Calculated properties

r2SCAN+SOC run on Sr2Mg5Si3 (No. 35), Y dopant on a Sr site (12-fold site), on 1 of 6 sublattice sites finished: D(E) averaged from about 0.4 eV below to about 0.4 eV above E_F = 0.285 states/eV per atom
HSE06 run on Ni5Si (No. 189) finished: D(E) averaged from about 0.4 eV below to about 0.4 eV above E_F = 0.704 states/eV per atom
PBEsol run on KTiS2 (No. 160), (11-20) slab, 5.3 Å slab finished: D(E) averaged from about 0.2 eV below to about 0.2 eV above E_F = 0.456 states/eV per atom
HLE17 run on W4STe7 (No. 156) finished: calculated electronic gap between occupied and empty levels = 0.025 eV
r2SCAN run on BaSe3 (P21212) finished: calculated largest E_g near the Fermi energy = 0.701 eV, calculated electronic gap between occupied and empty levels = 0.701 eV [measured: BaSe3 (P-421m): band gap = 1.6 eV (powder, optical absorption edge)]
r2SCAN run on BaVS3 (Cmc21), (110) surface, 5.7 Å film (remark: doubtful: this method may have relaxed the cell to another structure than the given one) finished: largest single-site spin moment (m_max) = 0.974 μ_B
r2SCAN run on TiAl3 (I4/mmm), Nb substituting for Ti (site 2 of 2), 25% Nb finished: unit-cell edge length a = 3.849 Å, c = 33.68 Å, average nearest-neighbor distance at the 12-coordinate dopant site = 2.830 Å, change in average atomic volume = 0.147 %
r2SCAN run on Ti5Si3 (P63/mcm), Nb substituting for Ti (15-fold site), 5% Nb finished: unit-cell edge length a = 7.456 Å, c = 5.108 Å, average nearest-neighbor distance at the 15-coordinate dopant site = 2.999 Å, change in average atomic volume = 0.086 %
BLYP run on Cd2SeTe (No. 122), (110) slab, 4.4 Å slab finished: electron affinity (EA) = 3.50 eV
SOGGA run on Ru3Rh3Co (No. 160) finished: D(E) averaged from about 0.2 eV below to about 0.2 eV above E_F = 1.203 states/eV per atom, spin polarisation near the Fermi level = -7.72 %, largest single-site spin moment (m_max) = 1.779 μ_B
LDA run on TaMn4Rh (No. 216), Cr dopant on a Mn site, on 1 of 16 sublattice sites (remark: doubtful: the average over energy may be far from the value at the Fermi level itself, and can even change the other way) finished: D(E) averaged from about 0.4 eV below to about 0.4 eV above E_F = 1.263 states/eV per atom
MACE-MPA-0 (machine-learned potential) run on Sc2TaNbO8 (No. 3) finished: volume per atom = 12.0 Å3/atom
PBEsol run on HfTa2TiO8 (Cm), neutral Ta vacancy (site 1 of 2), 36-atom cell finished: D(E) averaged from about 0.4 eV below to about 0.4 eV above E_F = 0.149 states/eV per atom
r2SCAN+D3(BJ)-ATM run on Ta5RhPt4 (P4/mmm), neutral Pt vacancy (site 2 of 2), 40-atom cell, from the pure elements finished: energy of formation = 3.78 eV
HSE06 run on Ga5P3As2 (No. 8), (010) slab, 5.9 Å slab finished: avg. NN distance r_NN = 2.363 Å, vertical distance between the film's topmost and bottommost nuclei = 4.480 Å, minimum distance between any two atoms = 2.322 Å
r2SCAN run on Ba2Mg2Ga (C2/c) finished: unit-cell edge length a = 11.98 Å, unit cell dimension b = 7.646 Å, c = 8.025 Å, ρ_calc = 3.799 g/cm³, avg. NN distance r_NN = 3.146 Å, conventional unit cell angle β = 110.8 °